| formula | space group | functional | volume per atom [Å3/atom] | measured |
|---|---|---|---|---|
| tetragonal NiO | #131 | revPBE | 10.3 | NiO (Fm-3m): volume = 9.11 Å³/atom (diffraction) |
| tetragonal LiO | #131 | PBEsol | 10.4 | LiO (P63/mmc): volume = 8.47 Å³/atom (diffraction) |